DFT results

[PET-OMAD-S (machine-learned potential)] intermetallic RhAuPb₄ (space group I422, tetragonal), -1.6% uniaxial strain parallel to [110]: cell volume per atom = 23.3 Å3/atom
[GGA-PBEsol] cubic Laves phase TaCr₂: cell volume per atom = 13.5 Å3/atom [experimental value: TaCr2 (P63/mmc): volume = 14.11 Å³/atom (diffraction)]
[GGA-PBEsol] CrMoC2 (space group Pmm2): cell volume per atom = 9.2 Å3/atom
[CHGNet 0.3.0 (machine-learned potential)] Ga2Al2Sb3As (space group R3m), +0.5% biaxial strain in the (11-20) plane: cell volume per atom = 28.0 Å3/atom
[MACE-MPA-0 (machine-learned potential)] Bi2FeAlO6 (space group R3), +1% biaxial strain in the (0001) plane (remark: not the ground state): cell volume per atom = 12.5 Å3/atom
[revPBE] intermetallic Lu₄IrAuAg₂ (space group R3̄m, rhombohedral), -2.4% uniaxial strain parallel to [0001]: cell volume per atom = 21.5 Å3/atom
[PBE+D3(BJ)] In2 S1 Se1 (space group Cm, monoclinic), Cm-ordered, unlike-pair fraction 50%: cell volume per atom = 27.8 Å3/atom
[SevenNet-0 (machine-learned potential)] cubic NaTaO₃ (space group Pm3̄m, cubic), (001) plane strained biaxially by +1%: cell volume per atom = 12.8 Å3/atom [experimental value: unstrained NaTaO3 (Pm-3m): volume = 12.15 Å³/atom (diffraction)]
[GGA-PBE] L12 Ni₃Pd (space group Pm3̄m, cubic), magnetic ordering: ferromagnetic: cell volume per atom = 12.1 Å3/atom
[PET-OMat-S (machine-learned potential)] As3 Ba2 P1 Pd4 (space group P4mm, tetragonal), (110) plane strained biaxially by -1%: cell volume per atom = 22.2 Å3/atom
[DFT-LDA] As1 Br1 Mo1 (space group P6̄m2, hexagonal): cell volume per atom = 18.7 Å3/atom
[GGA-PBEsol] C1 N3 Ti4 (space group Cmmm, orthorhombic), (001) plane strained biaxially by -1%: cell volume per atom = 9.3 Å3/atom
[GGA-PBE] C2 Co1 Ni1 O6 (space group R3̄, rhombohedral), (101̄0) plane strained biaxially by +1.6%: cell volume per atom = 9.6 Å3/atom
[GGA-PBE] tantalum niobium molybdenum carbide Ta₂Nb₂MoC₅ (space group R3̄m, rhombohedral), (0001) plane strained biaxially by +1%: cell volume per atom = 11.2 Å3/atom
[PBE+U] zinc vanadium chromium oxide Zn₂V₂CrO₈ (space group Cmce, orthorhombic): cell volume per atom = 11.6 Å3/atom
[GGA-PBE] gold gallium selenide AuGaSe₂ (space group P3m1, trigonal), at a pressure of 2 GPa: cell volume per atom = 25.7 Å3/atom
[GGA-PBEsol] WTiO4 (space group Cmmm): cell volume per atom = 10.8 Å3/atom
[PET-OMat-S (machine-learned potential)] intermetallic Ag₂In₃ (space group C2/m, monoclinic), at a pressure of 0.5 GPa (remark: doubtful: it relaxed to a cell whose proportions differ from the given one's by over 8%): cell volume per atom = 22.7 Å3/atom
[PET-MAD-S 1.6 (machine-learned potential)] Cu2In2SeS3 (space group C2): cell volume per atom = 22.0 Å3/atom
[r²SCAN+D3(BJ)] In3AsSb2 (space group I-4m2): cell volume per atom = 32.4 Å3/atom
[r²SCAN] HfSiO4 (space group P2): cell volume per atom = 18.4 Å3/atom [experimental value: HfSiO4 (I41/amd): volume = 10.73 Å³/atom (diffraction)]
[PET-OMat-S (machine-learned potential)] lanthanum fluoride LaF₃ (space group Pm3̄m, cubic): cell volume per atom = 25.7 Å3/atom [experimental value: LaF3 (P-3c1): volume = 13.80 Å³/atom (diffraction)]
[GGA-PBEsol] Cu3Ti-type Cu₃Sn, (001) plane strained biaxially by +3.6%: cell volume per atom = 14.2 Å3/atom [experimental value: unstrained Cu3Sn (Pmmn): volume = 14.05 Å³/atom (diffraction)]
[GGA-PBEsol] O4 Si1 Zr1 (space group P2₁, monoclinic): cell volume per atom = 10.0 Å3/atom [experimental value: O4 Si1 Zr1 (I41/amd): volume = 10.97 Å³/atom (diffraction)]